First-principles data

With r2SCAN, we obtain for scheelite-type yttrium arsenate a V/N of 12 Å3/atom. In the lab, YAsO4 (I41/amd) shows a volume of 12.40 Å³/atom (diffraction).
Calculations on a (111) slab of vacancy-ordered double perovskite rubidium hexachlorotitanate (slab thickness = 5.9 Å) with PET-OMat-S (machine-learned potential) yield a surface energy γ of 0.0 J m⁻².
Calculations on a (110) slab of Ga2N5Sc3 [I4/mmm, tetragonal] (slab thickness = 6.6 Å) with LDA yield a calculated band-gap energy of 0.8 eV.
With r2SCAN, we obtain for a (110) slab of MoNiSi [F-43m, cubic] (slab thickness = 9.9 Å) a calculated band-gap energy of 0.0 eV.